Simulation summary

| formula | space group | case | theory | remark | result | lab value |
|---|---|---|---|---|---|---|
| GeSi₅N₈ | I-4, #82 | +2.25% isotropic strain within the (100) plane | DFT (r2SCAN) | - | calculated bandgap 3.83 eV | - |
| Mo3WS8 | Imm2 | +1.5% uniaxial strain along [001] | PBE+D3(BJ) | - | length of lattice vector a 3.140 Å; lattice parameter b 24.12 Å; lattice parameter c 5.538 Å; calculated density 5.767 g/cc; mean NN distance 2.401 Å; minimum distance from S to its nearest neighbors 2.399 Å | - |
| wurtzite CdO | P63mc | - | MACE-MPA-0 (machine-learned potential) | - | atomic volume 17.0 Å³ per atom | CdO (Fm-3m): volume 12.94 Å³/atom (diffraction) |
| GeSiN₂O | Cm, #8 | - | DFT (PBEsol) | - | minimum distance from N to its nearest neighbors 1.724 Å; first-shell N bond distance (max.) 1.847 Å | - |
| CsKFe₄As₄ | Cmmm, #65 | ε_[100] = -1.5%, uniaxial | DFT (PBE) | - | calculated bandgap 0.00 eV | - |
| PtCrO₂ | C2/m, #12 | - | PET-OMat-S (machine-learned potential) | doubtful | atomic volume 11.7 Å³ per atom | - |
| HgMnS2 | Cm | on the lattice of CdMnS2 | DFT (PBEsol) | - | largest local magnetic moment (spin contribution) 4.045 Bohr magnetons | - |
| ScB₂N₃ | P6₃/mmc, #194 | - | r2SCAN+rVV10 | - | D(E) averaged from about 0.4 eV below to about 0.4 eV above EF 0.341 states/eV per atom | - |
| ScTaO₄ (scandium orthotantalate) | Cmmm, #65 | - | DFT (PBE) | - | length of lattice vector a 6.720 Å; lattice parameter b 6.940 Å; lattice parameter c 3.137 Å; calculated density 6.580 g/cc; mean NN distance 2.013 Å; minimum distance from O to its nearest neighbors 1.974 Å | - |
| Hg₂TeS | Ima2, #46 | - | DFT (PBE) | - | calculated bandgap 0.00 eV | - |
| TaNb3N4 | R-3m | - | DFT (PBE) | - | atomic volume 10.8 Å³ per atom | - |
| SrPbZr2O6 | P4/mmm | - | DFT (r2SCAN) | - | calculated bandgap 3.57 eV | - |